Calculated properties

## In₃Ga₃Al₂N₈ (Cm, #8), +3% biaxial strain in the (100) plane, other dimensions held
DFT-PBE results
theoretical bandgap: 0.6 eV

## PbSn₂SSe₂ (P3̄m1, #164)
PET-OMat-S (machine-learned potential) results
volume per atom: 28 Å³ per atom

## SnSTe (P2₁/m, #11), +1% biaxial strain in the (010) plane
PBE+D3(BJ) results
theoretical bandgap: 0.0 eV

## Sc₃B₄N₇ (Cm, #8), at 2 GPa
vdW-DF-C09 results
average electron effective mass: 0.54 m0

## HgZnSTe (P3m1), at 6 GPa
vdW-DF results
theoretical bandgap: 0.0 eV

## ordered Ge₀.₅Si₀.₅O₂ (P2₁, #4)
MS2 results
theoretical bandgap: 4.5 eV

## ZrSi6C7 (I-4m2)
PET-OMat-S (machine-learned potential) results
elastic stiffness coefficient c11: 423.5 GPa
elastic stiffness coefficient c12: 28.16 GPa
elastic stiffness coefficient c13: 117.5 GPa
elastic stiffness coefficient c33: 339.8 GPa
elastic stiffness coefficient c44: -13.29 GPa

## ordered In₀.₂₅Sc₀.₇₅N (Pmm2, #25), +2% biaxial strain in the (001) plane
DFT-PBE results
average electron effective mass: 0.37 m0

## Nb2WTiO8 (Pm)
LDA+U results
theoretical bandgap: 0.0 eV

## Ag, at 3 GPa
rSCAN results
volume per atom: 17 Å³ per atom
experimental value: Ag (Fm-3m) at ambient pressure: volume = 16.87 Å³/atom (diffraction)

## LaLuAl₂O₆ (P3̄m1, #164), at 12 GPa
PBE0@PBE results
theoretical E_g (direct): 6.728 eV

## ordered Ge₀.₃₇₅Si₀.₆₂₅ (Amm2, #38), +2% biaxial strain in the (100) plane
GFN1-xTB (tight binding) results
volume per atom: 23 Å³ per atom

## zinc-blende Sn₀.₅Ge₀.₅, +3% biaxial strain in the (001) plane
PET-OMAD-S (machine-learned potential) results
remark: without LO-TO splitting
highest-frequency Γ mode without LO–TO splitting: 220 cm^-1

## Zn₆SSe₃Te₂ (P3m1, #156)
DFT-PBEsol results
hole effective mass (harmonic mean over directions): 0.236 m0

## wolframite-type ScTaO₄, -1.5% uniaxial strain along [100]
DFT-PBE results
volume per atom: 12 Å³ per atom

## NiZrF₆ (Fm3̄m, #225)
PBE+U results
isotropic Poisson ratio (VRH): 0.328
polycrystalline longitudinal sound velocity: 6.530 km/s
transverse sound velocity v_t of the polycrystalline aggregate: 3.303 km/s
Debye temperature derived from elastic moduli: 434.0 K